Compound, Symmetry, Functional, Result, experiment
orthorhombic GdScS3, Pnma, optB88-vdW, unit-cell edge length a 7.071 Å; unit cell dimension b 9.500 Å; c-axis lattice parameter 6.403 Å, "a = 7.036, b = 9.457, c = 6.383 Å (diffraction, on the paper's own axes)"
La4InSbS9, P41212, r2SCAN+D4, unit-cell edge length a 10.304 Å; c-axis lattice parameter 28.327 Å, "a = 10.273, c = 28.312 Å (293 K, diffraction)"